Calculated properties

PET-OMAD-S (machine-learned potential) run on cubic Li₄Zn₄As₃P (P-43m) finished: bulk modulus = 61 GPa
PBEsol run on AlB2-type NbB₂ (P6/mmm), at 2 GPa finished: bulk modulus = 311 GPa
PET-OMAD-S (machine-learned potential) run on cubic ordered Ta₀.₅Nb₀.₅Ir₃ (Fm-3m) finished: bulk modulus = 314 GPa
PET-OMAD-S (machine-learned potential) run on hexagonal YAuO₂ (P6₃/mmc) finished: bulk modulus = 121 GPa
PBEsol run on KLi3 (Fm-3m) finished: bulk modulus = 9 GPa
PBEsol run on AlNbC2 (P-6m2) finished: bulk modulus = 230 GPa
SevenNet-l3i5 (machine-learned potential) run on rhombohedral CuAlSe₂ (R-3m) finished: bulk modulus = 62 GPa [experimental value: CuAlSe2 (chalcopyrite, I-42d): bulk modulus = 84 GPa]
PBEsol run on TiS2 (I41/amd) finished: bulk modulus = 58 GPa [experimental value: TiS2 (P-3m1): bulk modulus = 45.9 GPa (by x-ray diffraction under pressure)]